Simulation summary

- orthorhombic ZrCoSi (Cmcm): GGA-PBEsol (remark: doubtful: it relaxed to a cell whose proportions differ from the given one's by over 8%) calculated band gap 0.00 eV
- HfTeHI (R3m): evGW0@r²SCAN calculated band gap 2.30 eV
- cubic TaWCr2 (Fm-3m), (110) face, 4.3 Å slab: GGA-PBEsol calculated band gap 0.00 eV
- La2Al2Se, (11-20) surface slab, approximately 9 Å thick, indexed in the unit cell of the ordered structure: HISS calculated band gap 0.00 eV
- monoclinic Mg4CuIn (C2/c): GGA-PBEsol calculated band gap 0.00 eV
- tetragonal Rb4KI5 (I4/mmm), (110) face, 14.5 Å slab: vdW-DF-cx calculated band gap 3.77 eV
- monoclinic Co2Ag2Cu3 (C2/m), (100) face, 8.5 Å slab: optPBE-vdW calculated band gap 0.00 eV
- orthorhombic cesium tetrafluoroborate (Pnma), (010) face, 8.7 Å slab: HSE06 hybrid DFT calculated band gap 8.89 eV
- trigonal PbVAsO6 (P312): HISS+SOC calculated band gap 2.00 eV
- monoclinic Ag2CdSiS3Te (Cm), (010) face, 7.9 Å slab: HSE06 hybrid DFT calculated band gap 2.51 eV
- tetragonal Au4GaSnSb2 (I4/mmm), (100) face, 11.2 Å slab: DFT-LDA calculated band gap 0.00 eV
- Ta3WRu2 (P4/mmm): HISS calculated band gap 0.00 eV
- monoclinic SrLaAgSe3 (P21/m): r2SCAN meta-GGA calculated band gap 1.52 eV
- orthorhombic Ba3Cu2O5 (Immm), (010) face, 6.1 Å slab: r2SCAN meta-GGA (remark: doubtful) calculated band gap 0.55 eV
- rhombohedral Cs2RbAg3As2 (R-3m): DSH calculated band gap 2.29 eV
- hexagonal YNi2Ga (P63/mmc), (11-20) face, 10.2 Å slab: DFT-LDA calculated band gap 0.00 eV
- orthorhombic GaAl4PAs4 (Imm2), (100) face, 4.0 Å slab: HSE06 hybrid DFT calculated band gap 2.71 eV
- Cd3HgSe4 (Pmc21): HSE12s calculated band gap 1.23 eV
- orthorhombic La2Fe2CoPtB4 (C222): HSE06 hybrid DFT calculated band gap 0.00 eV
- orthorhombic ScPdCu2Ni2 (Imm2): MS2 calculated band gap 0.00 eV
- monoclinic WTi3Mo2C6 (C2/m), (100) face, 4.6 Å slab: HSE06 hybrid DFT calculated band gap 0.00 eV
- rhombohedral HgZnS2 (R3m), (11-20) face, 5.9 Å slab: HSE06 hybrid DFT calculated band gap 2.51 eV
- alpha-lithium oxide: GW (G0W0 from PBE) calculated band gap 7.07 eV; vs experimental value: band gap = 8.0 eV
- monoclinic SrZnSn2 (P21/m), (110) face, 9.8 Å slab: HSE06 hybrid DFT calculated band gap 0.00 eV